First-principles data

## NaAgS in Cmme
MACE-MPA-0 (machine-learned potential) results
shear modulus (VRH average): 8.43 GPa
Young's modulus E in the Hill approximation: 23.07 GPa
VRH Poisson's ratio: 0.368
longitudinal acoustic velocity (polycrystalline average): 3.344 km s⁻¹
polycrystalline shear wave velocity: 1.529 km s⁻¹
elastic-constant Debye temperature T$_{D}$: 175.5 K

## calcium fluorotitanate in Fm-3m
PET-MAD-S 1.6 (machine-learned potential) results
remark: without LO-TO splitting
top zone-centre optical mode: 640 cm^-1

## TaAgAl in P4/nmm
DFT (PBEsol) results
calculated band gap: 0.00 eV

## cristobalite-type boron orthophosphate, external pressure of 8 GPa
vdW-DF3-opt1 results
atomic volume: 9.3 Å³/atom
measured: BPO4 (I-4) at ambient pressure: volume = 10.38 Å³/atom (diffraction)

## MoAu$_{6}$Al in P4/mmm
HSE06 hybrid DFT results
remark: not the ground state
calculated band gap: 0.00 eV

## NbMnRuIr in F-43m
vdW-DF-cx results
total magnetic moment per atom: 1.19 Bohr magnetons per atom

## aluminum orthovanadate in F-43m, -2% biaxial strain parallel to (001)
DFT (PBEsol) results
atomic volume: 21.0 Å³/atom

## Cr3Si-type V$_{3}$Ni
r2SCAN meta-GGA results
bulk modulus B: 215 GPa

## NbTa$_{2}$C$_{2}$ in R-3m, in the NbV$_{2}$C$_{2}$ lattice
DFT (PBEsol) results
DOS near E$_{F}$ (about ±0.2 eV): 0.290 states/eV per atom
direction-averaged ω$_{p}$: 5.454 eV
in-plane Drude plasma frequency: 4.757 eV
c-axis unscreened plasma energy: 6.633 eV
⟨ρλ⟩ (orientational average): 11.74 10⁻¹⁶ Ω m²
basal-plane resistivity scaling figure of merit (ρ$_{0λ}$): 14.12 10⁻¹⁶ Ω m²

## PtZn$_{2}$Al in P6$_{3}$/mmc
BEEF-vdW results
atomic volume: 16.2 Å³/atom

## CuTe$_{2}$S in Cm
r2SCAN+SOC results
DOS near E$_{F}$ (about ±0.2 eV): 0.257 states/eV per atom
average electron speed at the Fermi level: 6.958 10⁵ m/s

## HfMnRu$_{2}$ in P4/mmm, in the NbMnRu$_{2}$ lattice
optB88-vdW+SOC results
total magnetic moment per atom: 0.83 Bohr magnetons per atom